First-principles data

Zr2TlN [R-3m] was studied in r2SCAN, where its density equals 9.34 g/cm³, its energy above competing phases equals 27 meV/atom, its cohesive energy equals 5.65 eV/atom and its states at Fermi level equals 0.55 per eV per atom. Experimentally, Zr2TlN (M2AX (211 MAX phase), P63/mmc) has a density of 9.6 g/cm³ (theoretical density from lattice parameters).
Within r2SCAN, Na2Cd(CO3)2 [R-3] is found to have a density of 3.66 g/cm³, an energy above competing phases of 6 meV/atom and a cohesive energy of 4.91 eV/atom.
Within r2SCAN, Ta2AlC MAX phase [P63/mmc] is found to have a magnetic moment of 0.00 μB per atom.
Interstitial H (H_i) in Sb2Se3 (antimony(III) selenide) [P21/c] was studied in r²SCAN+rVV10, against HSE06's band edges, where its defect's donor level, below the conduction-band bottom equals 0.36 eV, its interstitial hydrogen's acceptor level above the valence-band top equals 1.11 eV and its defect's deepest level, from the nearer band edge equals 0.36 eV.
The (021) surface of Ba2InSbSe5 [Cmc21] was studied in r²SCAN+rVV10 (remark: may be polar), where its surface energy equals 0.62 J/m².
Y3Zr4Pd8 [I4/mmm] was studied in r2SCAN, where its volume equals 19.5 Å³ per atom.
Within r2SCAN, PbMg(CO3)2 [R32] is found to have a theoretical least direct gap of 4.43 eV.
Within PBEsol, Hf on nitride planes Al·Al·Al·Al·Al·Al·Al·Al·Al·Al·Al·Al on GaN at −2.4% strain, In in channel plane 2 (remark: planes in order from the GaN) is found to have a sheet density of 33.5 10¹²/cm², a mean barrier height of 1.69 eV, a least buckling of a nitride plane of 0.59 Å, a depth of the electron gas of 3.56 Å and a subband splitting of 1.10 eV.
Within r²SCAN+rVV10, BiPtI [P-3m1] is found to have a barrier to sliding of 2.48 meV/Å².
Ba2CuSi [Cmcm] was studied in r2SCAN, where its magnetic moment equals 0.00 μB per atom.
Ba2Rh3In [R-3m] was studied in r2SCAN, where its magnetic moment equals 0.00 μB per atom.
Within an estimate of Eu²⁺'s light (r²SCAN+U ΔSCF and a learned potential's force constants), SrAl2S4 (strontium thioaluminate) [P21] is found to have an estimated Stokes shift of Eu²⁺ of 0.18 eV and an estimated width of Eu²⁺'s emission band at 300 K of 168 meV.